Calculated properties

cubic Zn3P2 in Ia-3, #206 by DFT-r2SCAN => energy of formation -0.2 eV per atom [measured: Zn3P2 (P42/nmc): formation enthalpy = -160 kJ/mol (298 K, thermochemical tables)]
PtBe4Al in P-6m2 by DFT-r2SCAN => resistivity at 300 K 65 μΩ cm
trigonal GeAsH in P3m1, #156 by r²SCAN+rVV10 => bulk modulus 26 GPa
rhombohedral FeGaRh2O6 in R3, #146 by r²SCAN+U with independent particles and r²SCAN+U's gap, at long wavelengths => long-wave refractive index by independent particles 2.97
YCo3O6 in P21/c by DFT-r2SCAN => shear modulus 116 GPa, Young's modulus 297 GPa
Ti5SiSb2 in I4/mcm, (110) surface by DFT-r2SCAN => surface energy 1.6 J/m²
rhombohedral Mg6VO7 in R-3, #148, temperature: 300, grain: 20 by r²SCAN+U => share of the heat-carrying phonons' scattering that is by four-phonon collisions at 300 K by the Boltzmann equation in r2SCAN+U 6.3 %, free path beyond which half of the heat is carried at 300 K by the Boltzmann equation in r2SCAN+U 49.6 nm
V3O8 in Cmmm by DFT-r2SCAN (remark: the magnetic order is undecided) => largest atomic moment 0.26 μB, magnetisation 0.09 T, size of the spin polarisation at Fermi level 93 %, lead of parallel spins over the best other order 0.0 meV per magnetic atom